| Crystal | Symmetry | Case | Method | Ionization potential (IP) [eV] | measured |
|---|---|---|---|---|---|
| Bi₂RbBr₇ (110) surface | P-1, #2 | 12.7 Å thick | DFT-PBEsol | 5.71 | - |
| InAlO3 | Pnma | (100) surface, 5.2 Å film | DFT-r2SCAN | 6.57 | - |
| WSrO₄ (010) surface | Cmc2₁, #36 | 14.5 Å thick | HISS | 8.48 | - |
| ilmenite-type SnCaO₃ (10-11) surface | - | 4.5 Å thick | DFT-r2SCAN | 4.83 | SnCaO3 (Pnma): ionisation energy 8.305 eV (film, 12 nm, in situ UPS) |